- platinum nickel silicide Pt2NiSi (Fmmm): r2SCAN average volume per atom 13.3 Å^3/atom
- Ga4AlSb3As2 (R3m): PET-OMat-S (machine-learned potential) average volume per atom 27.6 Å^3/atom
- Xe (Fm-3m), at 4 GPa: HSE06+D3 average volume per atom 43.0 Å^3/atom
- intermetallic MnIrZn4 (C2/m), ε_[100] = +1.5%, uniaxial: PBEsol average volume per atom 13.4 Å^3/atom
- cesium chromium selenide CsCr5Se8 (C2/m), external pressure of 1.5 GPa: PET-OMat-S (machine-learned potential) average volume per atom 21.9 Å^3/atom
- GaBr2 (C2/m), at 6 GPa: r2SCAN+rVV10 average volume per atom 25.8 Å^3/atom
- BaSnAs (P21/m): PET-MAD-S 1.6 (machine-learned potential) average volume per atom 32.9 Å^3/atom
- C14H12Cl6Si2 (P-1), external pressure of 1.5 GPa: PET-OMat-S+D3(BJ) (machine-learned potential) average volume per atom 12.0 Å^3/atom; vs measured: C14H12Cl6Si2 (P-1) at ambient pressure: volume 13.78 Å³/atom (293 K, diffraction)
- intermetallic Y2IrNi3 (R-3m): r2SCAN average volume per atom 15.8 Å^3/atom
- gallium indium aluminum nitride GaInAl2N4 (C2/m): PET-OMat-S (machine-learned potential) average volume per atom 9.9 Å^3/atom
- zirconium tungsten carbide ZrW2C2 (Immm): HSE06 average volume per atom 13.2 Å^3/atom
- WCrNi (Imma), -2% biaxial strain in the (010) plane: r2SCAN average volume per atom 12.2 Å^3/atom
- PbSiGe2 (Amm2): PBEsol average volume per atom 26.0 Å^3/atom
- V2PtPdGa2 (P-6m2): r2SCAN (remark: not the ground state; doubtful) average volume per atom 14.3 Å^3/atom
- hafnium vanadium nitride Hf3VN (C2/m): PBEsol average volume per atom 16.6 Å^3/atom
- RuLaSrBaO6 (F-43m): r2SCAN (remark: not the ground state) average volume per atom 15.5 Å^3/atom
- Ga4InP2As3 (Imm2): PET-MAD-S 1.6 (machine-learned potential) average volume per atom 22.7 Å^3/atom
- chromium rhodium sulfide CrRh2S4 (Fd-3m): PBEsol average volume per atom 16.6 Å^3/atom
- intermetallic RuCo2Pt5Ni2 (P2/m): r2SCAN (remark: doubtful) average volume per atom 13.5 Å^3/atom
- Ir4CuPd3 (Fmm2): BEEF-vdW average volume per atom 14.7 Å^3/atom
- intermetallic CoCu2In4 (R-3m): PBEsol average volume per atom 17.8 Å^3/atom
- Sn2Ge3Se5 (Immm): PBEsol average volume per atom 23.4 Å^3/atom
- hafnium niobium phosphide HfNb2P (Cmcm), ε_biax = +4.5% in the (001) plane: r2SCAN average volume per atom 18.4 Å^3/atom
- calcium gold arsenide CaAuAs (P-6m2), ε_[1-100] = +1.2%, uniaxial: r2SCAN average volume per atom 22.9 Å^3/atom